First-principles data

At the PBEsol level, tetragonal Rh3Cu4 in I4/mmm shows a formation energy of 0.06 eV/atom.
According to SG4, Sn_Si in orthorhombic ZnSiO3 in Ibam (with 12.5% tin) has a computed widest gap near the Fermi level of 2.942 eV and a computed gap between filled and empty levels of 2.942 eV.
According to PBEsol, monoclinic Ag5F6 in C2/m has a density of states within about 0.4 eV of the Fermi level of 0.467 states/eV per atom.
At the PBEsol level, cubic BaSnO3 in Pm-3m shows a computed widest gap near the Fermi level of 0.856 eV and a computed gap between filled and empty levels of 0.856 eV. Measurements on BaSnO3 (Pm-3m) find a band gap of 3.15 eV (powder, diffuse reflectance).
At the r2SCAN level, Br substituting for Se in rock-salt SnSe in Fm-3m (1 in 16) (remark: doubtful: the cells may differ in a second way, such as a distortion that only some of them made, so their differences needn't come from the stated change) shows a substitution energy of 0.11 eV.
According to EAM (force field), the (001) surface of TaNi in P4/nmm (17.3 Å film) has a surface energy of 2.96 J/m2.
According to PBEsol, the (100) surface of Fe2Pd6Cu in Fmmm (5.8 Å film) has a surface energy of 1.96 J/m2.
According to r2SCAN, tetragonal TiMnO4 in I-4m2 has a largest spin moment on one atom of 2.828 μB.
According to r2SCAN, monoclinic UTi2O6 in C2/m has a net magnetic moment of 0.22 μB/atom.
According to PBEsol, Ge_Ni in L12 Ni3Fe (1/24 substitution) has a substitution energy of -0.19 eV.
At the r2SCAN+D4 level, the (11-20) surface plane of rhombohedral CdAlSbSe in R3m (10.8 Å thick film) shows a surface energy of 0.57 J/m2.
At the r2SCAN level, Y2Ni8InSnAl4 in C2/m shows a volume of 15.5 Å³/atom.